Simulation summary

crystal & space group & system & theory & volume [Å³/atom] & experiment \\
\hline
V3Co6Zn2Ga & Immm & - & r2SCAN & 11.5 & - \\
AsS2 & C2/m & - & LDA & 19.7 & - \\
CoAgTe4 & P2/m & - & r2SCAN & 25.9 & - \\
NbWPt2 & Pmmm & - & OFR2 & 15.5 & - \\
GaAl3AsSb3 & P3m1 & -1.2% uniaxial strain along [0001] & r²SCAN+SOC & 27.6 & - \\
TaOBr2I & C2/m & - & r²SCAN+D3(BJ) & 28.1 & - \\
HfSi2GeO8 & Cmm2 & at 1.5 GPa & r2SCAN & 9.3 & - \\
AuSiAs & R3m & - & OFR2 & 22.3 & - \\
wurtzite silicon carbide & - & +0.5% uniaxial strain along [11-20] & Tersoff (force field) & 10.1 & unstrained SiC (P63mc): volume = 10.34 Å³/atom (diffraction) \\
NbWSe4 & P2/m & - & GFN1-xTB (tight binding) & 17.6 & - \\
NaKZnS2 & P3m1 & - & r2SCAN & 24.3 & - \\
Fe6AlGe & P4/mmm & - & PET-OMat-S (machine-learned potential) & 12.1 & - \\